{"formula": "zincblende magnesium telluride", "case": "(110)-oriented surface, thickness t = 6.9 Å", "xc": "LDA", "ionization energy [eV]": 5.9}
{"formula": "Al2Cu", "sg": "P-3m1", "experiment": "Al2Cu (I4/mcm): volume = 14.96 Å³/atom (diffraction)", "xc": "PET-OMat-S (machine-learned potential)", "mean atomic volume [Å^3/atom]": 15}
{"formula": "bismuth tellurochloride (BiTeCl)", "sg": "P6_3mc, hexagonal", "case": "two-dimensional crystal, number of layers: 3", "xc": "r²SCAN", "remark": "doubtful", "ionization energy [eV]": 4.3}
{"formula": "TiGe2O6", "sg": "C2, monoclinic", "xc": "PBEsol", "conduction-band effective mass [m0]": 1.30}
{"formula": "Co2PBr", "sg": "P-6m2, hexagonal", "xc": "MACE-MPA-0 (machine-learned potential)", "heat of formation [eV per atom]": -0.2}
{"formula": "TiPtSi", "sg": "F-43m", "case": "(110) surface, 8.3 Å film", "xc": "PBE", "⟨d_NN⟩ [Å]": 2.482, "extent of the slab's atomic coordinates along the surface normal [Å]": 6.298, "minimum interatomic distance [Å]": 2.422}
{"formula": "TiNiSi", "sg": "P4/nmm", "xc": "PBE", "heat of formation [eV per atom]": -0.8}
{"formula": "Sn2S3Se", "sg": "P3m1, trigonal", "case": "N_S center (site 6 of 6), 1/18 substitution", "xc": "PBE+D3(BJ)", "unit cell dimension a [Å]": 3.697, "lattice constant c [Å]": 23.37, "mean dopant–neighbour distance over the 3 closest atoms [Å]": 2.217, "ΔV/V (per-atom volumes) [%]": -1.137}
{"formula": "sphalerite-type cadmium selenide", "case": "(110)-oriented surface, thickness t = 8.8 Å", "experiment": "CdSe (phase not stated): ionisation energy = 6.62 eV (single crystal, (110) face, 1x1 surface)", "xc": "HSEsol", "ionization energy [eV]": 6.4}
{"formula": "Zr4Co2FeNiIn2", "sg": "Amm2", "xc": "PBE", "heat of formation [eV per atom]": -0.3}
{"formula": "corundum-type indium oxide", "sg": "R-3c, rhombohedral", "case": "(0001)-oriented surface, thickness t = 9.8 Å", "experiment": "In2O3 (Ia-3): electron affinity = 4.5 eV", "xc": "rev-vdW-DF2", "electron affinity (EA) [eV]": 5.4}
{"formula": "Si2GeSn", "sg": "R3m, rhombohedral", "case": "(11-20)-oriented surface, 8.2 Å thick hydrogen-passivated film", "xc": "MACE-MPA-0 (machine-learned potential)", "surface energy γ relative to the bulk crystal and gas-phase H2 [J m⁻²]": 0.125}
{"formula": "Ba3Sr2Al9 intermetallic", "sg": "R3m, rhombohedral", "xc": "PBE+D3", "density of states N(E) averaged over approximately E_F ± 0.4 eV [states/eV per atom]": 0.468}
{"formula": "cubic indium nitride", "case": "Pb_In center, 1/16 substitution", "xc": "r2SCAN+D3(BJ)", "remark": "doubtful: it includes the strain energy of another functional's geometry", "ΔE_sub [eV]": 1.8}
{"formula": "LiPd2Cu intermetallic", "sg": "Fm-3m, cubic", "case": "(110)-oriented surface, thickness t = 6.4 Å", "xc": "LDA", "theoretical E_gap [eV]": 0.0}
{"formula": "SrCoO2", "sg": "P3121", "xc": "PET-OMat-S (machine-learned potential)", "K_0 [GPa]": 89}
{"formula": "B1 lead sulfide", "case": "(001)-oriented surface, thickness t = 9.0 Å", "xc": "r²SCAN", "remark": "doubtful: it includes the strain energy of another functional's geometry", "E_surf [J m⁻²]": 0.3}
{"formula": "indium gallium arsenide (InGa2As3)", "sg": "P3m1, trigonal", "case": "(11-20)-oriented surface, thickness t = 4.2 Å", "xc": "PBE", "⟨d_NN⟩ [Å]": 2.477, "extent of the slab's atomic coordinates along the surface normal [Å]": 2.867, "minimum interatomic distance [Å]": 2.440}
{"formula": "Cu3Sn intermetallic", "sg": "Pmmn, orthorhombic", "case": "(100)-oriented surface, thickness t = 6.5 Å", "xc": "PBEsol", "density of states N(E) averaged over approximately E_F ± 0.2 eV [states/eV per atom]": 0.381}
{"formula": "In3GaO6", "sg": "R3", "xc": "HSEsol", "remark": "doubtful: it includes the strain energy of another functional's geometry", "energy relative to the composition-weighted average of In2O3 and Ga2O3 in their R-3c forms [meV atom⁻¹]": 22.06}
{"formula": "Ag2BrCl", "sg": "P4/mmm, tetragonal", "xc": "PBE", "ε_∞ (isotropic average)": 5.394, "n_∞ (orientational average)": 2.322}
{"formula": "demicheleite-(I) (bismuth sulfoiodide)", "sg": "Pnma, orthorhombic", "case": "Se_I center, 1/8 substitution", "xc": "LDA", "net spin magnetisation per cell [μB]": 1, "largest on-site spin moment [μB]": 0.730}
{"formula": "MgCdAl4O8", "sg": "F-43m", "case": "neutral Mg-on-Al antisite, 28-atom cell, from the pure elements", "xc": "LDA", "remark": "doubtful: it includes the strain energy of another functional's geometry", "energy of formation [eV]": 3.2}
{"formula": "Zr3ScN4", "sg": "Pm-3m", "case": "O substituting for N (next to 2 Sc and 4 Zr), 1 in 16", "xc": "PBE", "density of states N(E) averaged over approximately E_F ± 0.4 eV [states/eV per atom]": 0.309}
{"formula": "AlIn2GaTe3Se", "sg": "Immm, orthorhombic", "xc": "r²SCAN", "heat of formation [eV per atom]": -0.3}
{"formula": "Bi4Te3SSe2", "sg": "Pm, monoclinic", "xc": "optB88-vdW", "remark": "doubtful", "directionally averaged hole effective mass (harmonic mean) [m0]": 0.164}
{"formula": "Li4Mg2SiSn", "sg": "Cmm2, orthorhombic", "case": "neutral Mg_Li center (site 1 of 5), 32 atoms per supercell", "xc": "PBE", "remark": "doubtful", "net spin magnetisation per cell [μB]": 0.409, "largest on-site spin moment [μB]": 0.009}
{"formula": "tantalum chromium molybdenum carbide (TaCrMoC3)", "sg": "P3m1, trigonal", "case": "ε_biaxial = +1%, strain plane (0001)", "xc": "RPBE", "density of states N(E) averaged over approximately E_F ± 0.4 eV [states/eV per atom]": 0.475, "spin polarization near E_F [%]": 7.33, "largest on-site spin moment [μB]": 1.872}
{"formula": "barium lead tin fluoride (BaPbSn2F8)", "sg": "C2/m, monoclinic", "case": "two-dimensional crystal, thickness 1 layer", "xc": "rev-vdW-DF2", "electron affinity (EA) [eV]": 1.9}
{"formula": "TlAg3 intermetallic", "sg": "Fm-3m, cubic", "xc": "MACE-MPA-0 (machine-learned potential)", "max. Γ phonon freq. (computed cell) [cm-1]": 105.1}
{"formula": "Heusler Ru2FeSi", "xc": "r²SCAN", "magnetization M [μB per atom]": 1.0}
{"formula": "titanium tin sulfide (TiSn2S6)", "sg": "C2/m, monoclinic", "case": "two-dimensional crystal, thickness 1 layer", "xc": "PBE+D3(BJ)", "conduction-band effective mass [m0]": 0.78}